DFT results

## SnCsBr$_{2}$I (Amm2), +2% uniaxial strain parallel to [001]
HSE06@PBE results
calculated bandgap: 0.4 eV
expt.: unstrained SnCsBr2I (alloy, Pm-3m): band gap 1.65 eV (optical absorption onset)

## Pt$_{2}$NCl (P$\bar{4}$m2)
HSEsol results
calculated bandgap: 0.0 eV

## Mo2S3Se (P3m1), +3% biaxial strain in the (0001) plane, other dimensions held
GW (G0W0@LDA) results
remark: doubtful
calculated bandgap: 0.9 eV
expt.: Mo2S3Se (alloy, P63/mmc): optical gap 1.79 eV (1 layer, photoluminescence)

## CoFeCeGe$_{2}$ (I$\bar{4}$m2), +2% biaxial strain in (001), no Poisson relaxation
DFT (PBEsol) results
calculated bandgap: 0.0 eV

## Pb$_{2}$SSe, 2D sheet
hybrid DFT (HSE06) results
calculated bandgap: 1.9 eV

## Zn6Bi3BrCl2 (P31m)
HSE03 results
calculated bandgap: 0.0 eV

## 3R-MoS2 (R3m), -1% biaxial strain in the (0001) plane
GW (G0W0@PBE) results
calculated bandgap: 1.2 eV

## Ti$_{2}$GeSi (C222)
DFT (PBEsol) results
calculated bandgap: 0.0 eV